Calculated properties

[DFT (PBEsol)] Ba3ZrTi2O9 [Pmm2], +2% uniaxial strain along [001], other dimensions held: effective mass of electrons = 0.72 m_e
[DFT (r2SCAN)] Rh5B4 [P63/mmc], uniaxial [11-20] strain of -0.5%: cell volume per atom = 10.8 A^3/atom; vs observed: unstrained Rh5B4 (P63/mmc): volume = 10.72 Å³/atom (diffraction)